Simulation summary

a (001)-oriented high-temperature BaSiO3 surface (film 6.2 angstroms in thickness) was studied in hybrid DFT (HSE06), where its calculated lowest direct band-gap energy E_dir equals 5.308 eV.
Within hybrid DFT (HSE06), a (10-10)-oriented Cd2ZnSe3 surface (No. 157) (film 18.8 angstroms in thickness) is found to have a calculated lowest direct band-gap energy E_dir of 2.126 eV. Measurements on bulk Cd2ZnSe3 (alloy, P63mc) find a band gap of 1.99 eV (295 K, photoluminescence).
Within HSE06+D3, a two-dimensional (2D) nanosheet of MgTe (No. 166) (3-layer slab) is found to have a calculated lowest direct band-gap energy E_dir of 3.383 eV. Experiment gives bulk MgTe (F-43m) a band gap of 3.5 eV (quoted in the Experimental column of Table 1).
Within r2SCAN+rVV10, a two-dimensional (2D) nanosheet of ordered PdSe0.5S1.5 (No. 7) (1-layer-thick film) is found to have a calculated lowest direct band-gap energy E_dir of 1.433 eV.
Within hybrid DFT (HSE06), pyrite-type GeN2 is found to have a calculated lowest direct band-gap energy E_dir of 4.504 eV.
Within DFT (LDA), a (010)-oriented Mg2Zn2Se3Te surface (No. 8) (film 10.4 angstroms in thickness) is found to have a calculated lowest direct band-gap energy E_dir of 1.944 eV.
Within r2SCAN+rVV10, a two-dimensional (2D) nanosheet of 2H-CdI2 (2-layer slab) is found to have a calculated lowest direct band-gap energy E_dir of 2.987 eV. In the lab, CdI2 (P63mc) shows a smallest direct gap of 3.8 eV (at an unstated temperature, by optical reflectivity, on a single crystal).
The (11-20) surface of ilmenite-type ZnSiO3 (R-3) (7.1 Å film) was studied in HISS, where its calculated lowest direct band-gap energy E_dir equals 5.713 eV.
Within hybrid DFT (HSE06), Y3Sc2InN6 (No. 65) is found to have a calculated lowest direct band-gap energy E_dir of 1.604 eV.
a (100)-oriented Rb2PdP2 surface (No. 63) (film 13.0 angstroms in thickness) was studied in MS0, where its calculated lowest direct band-gap energy E_dir equals 0.455 eV.
Within LDA (VWN), a (10-10)-oriented Fr3OI surface (No. 194) (film 21.1 angstroms in thickness) is found to have a calculated lowest direct band-gap energy E_dir of 1.235 eV.
NaCdAs (Pnma) was studied in hybrid DFT (HSE06), where its calculated lowest direct band-gap energy E_dir equals 0.262 eV.
ordered CdSe0.6Te0.4 (No. 160) was studied in hybrid DFT (HSE06), where its calculated lowest direct band-gap energy E_dir equals 0.975 eV. When CdSe0.6Te0.4 (hexagonal, P63mc) is measured, the band gap is 1.55 eV (film, optical absorption).
Within PBEsol+U, a (001)-oriented SrV2O6 surface (No. 15) (film 5.6 angstroms in thickness) is found to have a calculated lowest direct band-gap energy E_dir of 2.845 eV.
Within hybrid DFT (HSE06), a (100)-oriented Zn2SnSiAs4 surface (No. 121) (film 5.7 angstroms in thickness) is found to have a calculated lowest direct band-gap energy E_dir of 0.914 eV.
Within hybrid DFT (HSE06), the (110) surface of AgGaOS (P21/c) (9.2 Å film) is found to have a calculated lowest direct band-gap energy E_dir of 2.686 eV.
The (11-20) surface of MgHgS2 (R-3m) (7.9 Å film) was studied in TASK, where its calculated lowest direct band-gap energy E_dir equals 3.563 eV.
Within hybrid DFT (HSE06), a (100)-oriented Cs2CuAuCl6 surface (No. 139) (film 7.1 angstroms in thickness) is found to have a calculated lowest direct band-gap energy E_dir of 2.099 eV.
Within HISS, a (101)-oriented Tl2PtCl4Br2 surface (No. 139) (film 5.7 angstroms in thickness) is found to have a calculated lowest direct band-gap energy E_dir of 3.488 eV.
a (10-10)-oriented ScAl5N6 surface (No. 157) (film 9.6 angstroms in thickness) was studied in GW (G0W0@r2SCAN), where its calculated lowest direct band-gap energy E_dir equals 5.024 eV.
Within DFT (r2SCAN), the (100) surface of Cd2Zn3S5 (C2) (17.6 Å film) is found to have a calculated lowest direct band-gap energy E_dir of 1.544 eV.
Within DFT (PBEsol), a (11-20) film of PbTe (about 11 Å thick, with Hg for the outermost Pb) is found to have a calculated lowest direct band-gap energy E_dir of 0.645 eV.
A (100) thin film of CuAsSe2 (~8 Å thick, indexed on the ordered crystal's axes) was studied in HISS, where its calculated lowest direct band-gap energy E_dir equals 1.402 eV.
Within optB88-vdW, a (101)-oriented Ag2TeI4 surface (No. 87) (film 11.0 angstroms in thickness) is found to have a calculated lowest direct band-gap energy E_dir of 1.648 eV.
a (110)-oriented K5HBr4 surface (No. 139) (film 13.0 angstroms in thickness) was studied in hybrid DFT (HSE06), where its calculated lowest direct band-gap energy E_dir equals 4.082 eV.
Rb2AgAuH6 (I4/mmm) was studied in HISS, where its calculated lowest direct band-gap energy E_dir equals 3.552 eV and its hole conductivity effective mass (directional harmonic mean) equals 0.469 m0.
Within hybrid DFT (HSE06), a (010)-oriented InSb2Se surface (No. 2) (film 14.0 angstroms in thickness) is found to have a calculated lowest direct band-gap energy E_dir of 1.361 eV.
a (11-20)-oriented K6AsBi surface (No. 187) (film 11.9 angstroms in thickness) was studied in DFT (PBEsol) (remark: doubtful: the gap is so narrow that the bands may be crossed or inverted), where its calculated lowest direct band-gap energy E_dir equals 0.187 eV.
Within hybrid DFT (HSE06), a (11-20)-oriented MgHgZn2Te4 surface (No. 156) (film 11.0 angstroms in thickness) is found to have a calculated lowest direct band-gap energy E_dir of 2.138 eV.
a (001)-oriented ScGa2AlO6 surface (No. 15) (film 10.3 angstroms in thickness) was studied in hybrid DFT (HSE06), where its calculated lowest direct band-gap energy E_dir equals 4.386 eV.
Cd6SSe5 (No. 157) was studied in DFT (r2SCAN), where its calculated lowest direct band-gap energy E_dir equals 1.171 eV.
Within HISS, the (11-20) surface of GaAl3N2P2 (P3m1) (5.2 Å film) is found to have a calculated lowest direct band-gap energy E_dir of 2.719 eV.